DFT results

At the r2SCAN+U level, RbVS2O8 (R-3, no. 148) (absolute temperature 600 K) shows a phonon thermal conductivity along the a axis of 1.7 W/(m·K), a lattice thermal conductivity along the b axis of 1.7 W/(m·K) and a phonon thermal conductivity parallel to c of 0.72 W/(m·K). According to r²SCAN, Na2PdH4 (I4/mmm) (at 300 K) has a phonon thermal conductivity along the a axis of 4.5 W/(m·K), a lattice thermal conductivity along the b axis of 4.5 W/(m·K) and a phonon thermal conductivity parallel to c of 3.1 W/(m·K). According to r2SCAN+U, orthorhombic CoTmO3 (absolute temperature 300 K) has a phonon thermal conductivity along the a axis of 12 W/(m·K), a lattice thermal conductivity along the b axis of 10 W/(m·K) and a phonon thermal conductivity parallel to c of 10 W/(m·K). At the r2SCAN+rVV10 level, AlLaBa2S5 (Cmc2_1, no. 36) (absolute temperature 600 K) shows a κL of 1.2 W/(m·K), a lattice thermal conductivity without isotope scattering of 1.2 W/(m·K), a polycrystalline lattice thermal conductivity (100 nm grain size) of 0.98 W/(m·K), a thermal diffusivity of the lattice of 0.78 mm²/s, a heat capacity at constant volume (Cv) of 1.49 MJ/(m³ K) and a mode-heat-capacity-weighted average anharmonic linewidth as a percentage of frequency of 4.0. According to r2SCAN+U, perovskite NiNaF3 (absolute temperature 300 K) has a phonon thermal conductivity along the a axis of 3.5 W/(m·K), a lattice thermal conductivity along the b axis of 3.7 W/(m·K) and a phonon thermal conductivity parallel to c of 3.5 W/(m·K). According to r²SCAN, Hf3Ni4Bi2Sb2 (I-42m) (at 600 K) has a κL of 3.8 W/(m·K), a lattice thermal conductivity without isotope scattering of 3.8 W/(m·K), a polycrystalline lattice thermal conductivity (100 nm grain size) of 2.4 W/(m·K), a thermal diffusivity of the lattice of 1.9 mm²/s, a heat capacity at constant volume (Cv) of 2.00 MJ/(m³ K) and a mode-heat-capacity-weighted average anharmonic linewidth as a percentage of frequency of 1.6. According to r²SCAN, NbTaMgO6 (P2_12_12, no. 18) (absolute temperature 300 K) has a κL of 5.8 W/(m·K), a lattice thermal conductivity without isotope scattering of 5.8 W/(m·K), a polycrystalline lattice thermal conductivity (100 nm grain size) of 3.7 W/(m·K), a thermal diffusivity of the lattice of 2.2 mm²/s, a heat capacity at constant volume (Cv) of 2.69 MJ/(m³ K) and a mode-heat-capacity-weighted average anharmonic linewidth as a percentage of frequency of 1.5. At the r2SCAN+U level, Sr6InCrB6O18 (R-3, no. 148) (absolute temperature 600 K) shows a κL of 1.6 W/(m·K), a lattice thermal conductivity without isotope scattering of 1.6 W/(m·K), a polycrystalline lattice thermal conductivity (100 nm grain size) of 1.4 W/(m·K), a thermal diffusivity of the lattice of 0.53 mm²/s, a heat capacity at constant volume (Cv) of 2.98 MJ/(m³ K) and a mode-heat-capacity-weighted average anharmonic linewidth as a percentage of frequency of 4.6. At the r2SCAN+U level, MnMgSiO4 olivine (absolute temperature 600 K) shows a phonon thermal conductivity along the a axis of 1.9 W/(m·K), a lattice thermal conductivity along the b axis of 3.7 W/(m·K) and a phonon thermal conductivity parallel to c of 4.0 W/(m·K). According to r²SCAN, CdCu2GeSe2S2 (C2, no. 5) (absolute temperature 300 K) has a phonon thermal conductivity along the a axis of 3.6 W/(m·K), a lattice thermal conductivity along the b axis of 3.6 W/(m·K) and a phonon thermal conductivity parallel to c of 3.9 W/(m·K). At the r²SCAN level, Sr2CuO2F2 (I4/mmm) (at 300 K) shows a κL of 7.3 W/(m·K), a lattice thermal conductivity without isotope scattering of 7.3 W/(m·K), a polycrystalline lattice thermal conductivity (100 nm grain size) of 5.1 W/(m·K), a thermal diffusivity of the lattice of 2.9 mm²/s, a heat capacity at constant volume (Cv) of 2.54 MJ/(m³ K) and a mode-heat-capacity-weighted average anharmonic linewidth as a percentage of frequency of 2.4. At the r2SCAN+rVV10 level, GeSb2Te4 (R3m, no. 160) (absolute temperature 300 K) shows a phonon thermal conductivity along the a axis of 1.8 W/(m·K), a lattice thermal conductivity along the b axis of 1.8 W/(m·K) and a phonon thermal conductivity parallel to c of 0.41 W/(m·K). Experiment gives GeSb2Te4 (alloy, R-3m) a thermal conductivity of 1.4 W/(m K) (in the basal plane, 300 K, less the electrons' part, total conductivity less Wiedemann-Franz electronic part) and a thermal conductivity of 0.4 W/(m K) (along c, 300 K, less the electrons' part, total conductivity less Wiedemann-Franz electronic part). At the r²SCAN level, MgBa2H6 (P-3m1, no. 164) (absolute temperature 300 K) shows a phonon thermal conductivity along the a axis of 4.9 W/(m·K), a lattice thermal conductivity along the b axis of 4.9 W/(m·K) and a phonon thermal conductivity parallel to c of 6.2 W/(m·K). According to r²SCAN, PdBa4O6 (R-3c, no. 167) (absolute temperature 300 K) has a phonon thermal conductivity along the a axis of 2.7 W/(m·K), a lattice thermal conductivity along the b axis of 2.7 W/(m·K) and a phonon thermal conductivity parallel to c of 3.3 W/(m·K). At the r²SCAN level, MnAl2Se2S2 (C2) (at 300 K) shows a phonon thermal conductivity along the a axis of 7.1 W/(m·K), a lattice thermal conductivity along the b axis of 9.1 W/(m·K) and a phonon thermal conductivity parallel to c of 7.4 W/(m·K). At the r2SCAN+rVV10 level, Ac2NI2Cl (Ibam, no. 72) (absolute temperature 600 K) shows a κL of 0.82 W/(m·K), a lattice thermal conductivity without isotope scattering of 0.83 W/(m·K), a polycrystalline lattice thermal conductivity (100 nm grain size) of 0.74 W/(m·K), a thermal diffusivity of the lattice of 0.61 mm²/s, a heat capacity at constant volume (Cv) of 1.34 MJ/(m³ K) and a mode-heat-capacity-weighted average anharmonic linewidth as a percentage of frequency of 4.6. At the r²SCAN level, CuSr2Te2F2 (P-4m2, no. 115) (absolute temperature 300 K) (remark: metallic, and in good metals electrons carry most of the heat; the lattice part leaves out scattering by electrons, so may be too high) shows a phonon thermal conductivity along the a axis of 2.5 W/(m·K), a lattice thermal conductivity along the b axis of 2.5 W/(m·K) and a phonon thermal conductivity parallel to c of 1.9 W/(m·K). According to r2SCAN+rVV10, In2Se3 (Cc, no. 9) (absolute temperature 600 K) has a phonon thermal conductivity along the a axis of 1.2 W/(m·K), a lattice thermal conductivity along the b axis of 0.84 W/(m·K) and a phonon thermal conductivity parallel to c of 1.2 W/(m·K). At the r2SCAN+U level, Ta2Mn4O9 (P-3c1, no. 165) (absolute temperature 300 K) shows a κL of 4.1 W/(m·K), a lattice thermal conductivity without isotope scattering of 4.2 W/(m·K), a polycrystalline lattice thermal conductivity (100 nm grain size) of 3.0 W/(m·K), a thermal diffusivity of the lattice of 1.5 mm²/s, a heat capacity at constant volume (Cv) of 2.80 MJ/(m³ K) and a mode-heat-capacity-weighted average anharmonic linewidth as a percentage of frequency of 3.1. According to r2SCAN+rVV10, HfAg2Cs2S4 (C222, no. 21) (absolute temperature 300 K) has a phonon thermal conductivity along the a axis of 0.72 W/(m·K), a lattice thermal conductivity along the b axis of 0.46 W/(m·K) and a phonon thermal conductivity parallel to c of 0.86 W/(m·K). At the r2SCAN+U level, VCaSi2O6 (C2/c, no. 15) (absolute temperature 300 K) shows a phonon thermal conductivity along the a axis of 7.2 W/(m·K), a lattice thermal conductivity along the b axis of 6.2 W/(m·K) and a phonon thermal conductivity parallel to c of 11 W/(m·K). At the r2SCAN+rVV10 level, RbCaSb (P4/nmm) (at 600 K) shows a phonon thermal conductivity along the a axis of 0.92 W/(m·K), a lattice thermal conductivity along the b axis of 0.92 W/(m·K) and a phonon thermal conductivity parallel to c of 0.52 W/(m·K). According to r²SCAN, MgCuP2O7 (P-1, no. 2) (absolute temperature 300 K) has a phonon thermal conductivity along the a axis of 4.9 W/(m·K), a lattice thermal conductivity along the b axis of 5.3 W/(m·K) and a phonon thermal conductivity parallel to c of 4.0 W/(m·K). At the r²SCAN level, CrSmS3 (Pnma, no. 62) (absolute temperature 600 K) shows a κL of 2.2 W/(m·K), a lattice thermal conductivity without isotope scattering of 2.3 W/(m·K), a polycrystalline lattice thermal conductivity (100 nm grain size) of 1.8 W/(m·K), a thermal diffusivity of the lattice of 1.0 mm²/s, a heat capacity at constant volume (Cv) of 2.15 MJ/(m³ K) and a mode-heat-capacity-weighted average anharmonic linewidth as a percentage of frequency of 2.6.